DFT results

DFT-r2SCAN run on cubic ScCoH6 (F-43m) finished: volume = 7.5 A^3/atom
r2SCAN+rVV10 run on orthorhombic antimony sulfide (Ama2) finished: volume = 27.6 A^3/atom [experiment: Sb2S3 (Pnma): volume 24.37 Å³/atom (diffraction)]
DFT-r2SCAN run on rhombohedral BaPtH6 (R-3m) finished: volume = 12.1 A^3/atom
DFT-r2SCAN run on rhombohedral Li5Ca2Zr3N7 (R3m) finished: volume = 11.2 A^3/atom
DFT-r2SCAN run on hexagonal La2Rh2Te (P63/mmc) finished: volume = 27.2 A^3/atom
DFT-PBE run on tetragonal Y3MgH4 (P4/mmm) finished: volume = 15.8 A^3/atom
DFT-r2SCAN run on orthorhombic Nb2N3 (Pnma) finished: volume = 10.0 A^3/atom
r2SCAN+U run on tetragonal RbVF4 (P4/mbm) finished: volume = 15.4 A^3/atom
DFT-r2SCAN run on NaTaO3 (Im-3) finished: volume = 11.8 A^3/atom [experiment: NaTaO3 (Pnma): volume 12.54 Å³/atom (diffraction)]
DFT-r2SCAN run on hexagonal Pb2HgF6 (P-62m) finished: volume = 14.4 A^3/atom
r2SCAN+rVV10 run on cubic Cs2KCoF6 (Fm-3m) finished: volume = 17.0 A^3/atom
DFT-r2SCAN run on monoclinic LiCrMoCl7 (P2/c) finished: volume = 27.2 A^3/atom
r2SCAN+U run on RbFe2Cl6 (P3m1) finished: volume = 28.8 A^3/atom
DFT-r2SCAN run on Li11Sr2N5 (Cmmm) finished: volume = 13.2 A^3/atom
r2SCAN+rVV10 run on OsF4 (Fdd2) finished: volume = 12.7 A^3/atom
r2SCAN+rVV10 run on tetragonal Na3Mn3BiP2 (P4/nmm) finished: volume = 20.8 A^3/atom
DFT-PBE run on hexagonal WCo3B2 (P6/mmm) finished: volume = 9.6 A^3/atom
DFT-r2SCAN run on monoclinic NaSrVO4 (P21/c) finished: volume = 14.3 A^3/atom
r2SCANh run on orthorhombic strontium tantalum oxynitride (P212121) finished: volume = 13.1 A^3/atom
r2SCAN+U run on orthorhombic Mn3Fe2SiO8 (Imm2) finished: volume = 10.9 A^3/atom
DFT-r2SCAN run on cubic RbAuCl2 (Pa-3) finished: volume = 33.1 A^3/atom
DFT-r2SCAN run on monoclinic Mn2FeO4 (C2/c) finished: volume = 10.9 A^3/atom
r2SCAN+rVV10 run on hexagonal NdP3O9·3H2O (P-6) finished: volume = 10.4 A^3/atom
r2SCAN+U run on monoclinic cobalt(III) fluoride (P21/c) finished: volume = 12.3 A^3/atom [experiment: CoF3 (R-3c): volume 12.09 Å³/atom (diffraction)]